- AlAs2Ga2Sb (010) surface (Cm), 8.4 Å thick film: HSE06@PBE calculated energy band gap 1.56 eV
- Ge3N4, thin (0001)-oriented layer, with a thickness of about 8 Å: PBE0@PBE calculated energy band gap 2.58 eV
- NbO5Ta (Pmn2_1): GGA-PBE calculated energy band gap 2.21 eV
- LiO3Sb (R-3): DFT-LDA calculated energy band gap 3.05 eV
- Al2InF9 (P-3m1): GGA-PBEsol calculated energy band gap 5.39 eV
- ordered Si0.5Ge0.5C (P31m): HSE06@PBE calculated energy band gap 1.36 eV
- ZrTiN2I2 (Pmm2): HSE06 hybrid DFT calculated energy band gap 1.26 eV
- ordered Ta0.25Nb0.75O2 (010) surface (Cmmm), 3.5 Å thick film: RPBE calculated energy band gap 0.00 eV
- MoSTe (P-3m1): HSE06 hybrid DFT calculated energy band gap 0.44 eV
- wurtzite SZn (11-20) surface (P6_3mc), 3.8 Å thick film: HSE06@PBE calculated energy band gap 4.24 eV; vs measured: bulk SZn (2H, P63mc): band gap = 3.91 eV (2 K, gap at Gamma)
- ordered InSe0.5S0.5 (P6_3mc): PBEsol+D3(BJ) calculated energy band gap 0.47 eV
- K2Te (Fm-3m), (111) surface, 9.5 Å film: GGA-PBE calculated energy band gap 2.06 eV
- tetragonal BaF4Sn, 2D sheet, layer number N = 1: HSE06@PBE calculated energy band gap 5.16 eV
- skippenite (Bi2Se2Te) (R-3m), sheet, 2 layers: PBE0@PBE calculated energy band gap 1.71 eV; vs measured: bulk Bi2Se2Te (alloy, R-3m): band gap = 0.25 eV (ARPES at 10-80 K)
- AgAl (R-3m), (10-11) surface, 10.2 Å film: DFT-LDA calculated energy band gap 0.00 eV
- In2GaP3 (I-4m2), (100) surface, 6.1 Å film: WC calculated energy band gap 0.38 eV
- Ga2AlSb3 (P3m1), (11-20) surface, 8.8 Å film: HSE06@PBE calculated energy band gap 1.25 eV
- HfZr2SSe5 (Cm): HSE06@PBE calculated energy band gap 1.02 eV
- FeNbSb (110) surface (F-43m), 4.2 Å thick film: r2SCAN+rVV10 (remark: doubtful: the gap is so narrow that the bands may be crossed or inverted) calculated energy band gap 0.07 eV; vs measured: bulk FeNbSb (F-43m): band gap = 0.41 eV (room-temperature FTIR reflectance)
- CdHg5S6 (Pm): HSE03 calculated energy band gap 0.40 eV
- CHfNZr (R3m): r2SCAN meta-GGA calculated energy band gap 0.00 eV
- GeSiTa (0001) surface (P3_212), 8.9 Å thick film: GGA-PBE calculated energy band gap 0.00 eV; vs measured: bulk GeSiTa (phase not stated): band gap = 0 eV (metallic, no gap)
- MgZnSiGeO6 (R3): HSE06@PBE calculated energy band gap 5.56 eV
- Ga2InAl2N5 (Cm): GGA-PBE calculated energy band gap 1.46 eV